First-principles data

PBEsol run on LuCo3Be2 [P6/mmm], (20-21) surface finished: γ_surf = 2.54 J/m2
r2SCAN run on tetragonal PrScSi [I4/mmm] finished: volume per atom = 24.9 Å3/atom
HSE06 run on orthorhombic Cs3KS4 [Pmm2] finished: calculated minimum vertical gap between the valence and conduction bands = 2.89 eV
HSE06 run on Cu2HgSiTe3S [Cm] finished: calculated Eg = 0.78 eV
r²SCAN+rVV10 run on hexagonal As2Ba2Mn2O [P63/mmc] finished: total magnetic moment per atom = 0.00 Bohr magnetons per atom
Meep, on r²SCAN run on Sc4Cu3Zn [P4/mmm] finished: wire-grid polarisation extinction ratio for 193 nm light = 19.9 dB, wire-grid transmission for the passed polarisation at 193 nm = 31 %
HSE06 with independent particles, at long wavelengths run on ZnMn2O4 [I41/amd] finished: Δn(ω→0) (IPA on HSE06 bands) = 0.248, n(0) (HSE06, IPA) = 2.05; vs experiment: refractive index = 2.35 (hetaerolite, at 589 nm, in the basal plane)
vdW-DF-cx run on triclinic As3SbSe6 [P-1] finished: formation enthalpy = -0.12 eV atom⁻¹
r²SCAN+rVV10 run on CoAs2 [P21/c] finished: total magnetic moment per atom = 0.00 Bohr magnetons per atom
r2SCAN run on tetragonal O2Sc2Zn [I4/mmm] finished: ρ = 4.25 g/cm^3, signed distance to the hull of all other phases (positive above) = 222 meV/atom, energy of cohesion = 5.53 eV atom⁻¹, electronic DOS g(EF) = 0.18 per eV per atom
r2SCAN run on hexagonal BBaFO3Zn [P-6] finished: volume per atom = 13.6 Å3/atom; vs experiment: volume = 13.59 Å³/atom (diffraction)
r2SCAN run on ThCr2Si2-type LaCo2P2 [I4/mmm], (105) surface finished: γ_surf = 1.22 J/m2